Task: estimate the DFT-HSE06 result for AgHg2GaTe4 (No. 121) ((001) plane strained biaxially by -2.4%).
Answer: volume 32.5 Å³/atom

Q: What does PET-MAD-S 1.6+D3(BJ) (machine-learned potential) give for Sn3S4Se2 (No. 12)?
A: The volume is 24.0 Å³/atom.

Task: estimate the DFT-PBEsol result for antiperovskite Lu3InN.
Answer: volume 19.7 Å³/atom
Experiment gives it a volume of 20.39 Å³/atom (diffraction).

Q: What does DFT (LDA) give for Al2GaSb3 (R3)?
A: The volume is 28.1 Å³/atom.

Task: estimate the DFT (LDA) result for CaSi2 (P4332).
Answer: volume 20.4 Å³/atom
As measured, CaSi2 (P-3m1) has a volume of 22.25 Å³/atom (diffraction).

Q: What does PET-OMat-S (machine-learned potential) give for Ga3AsSb2 (No. 119)?
A: The volume is 27.9 Å³/atom.

Q: What does DFT-PBEsol give for MgCd2Hg2S5 (No. 160)?
A: The volume is 24.5 Å³/atom.

Q: What does PET-OMat-S (machine-learned potential) give for Hg4SSe2Te (No. 160)?
A: The volume is 31.3 Å³/atom.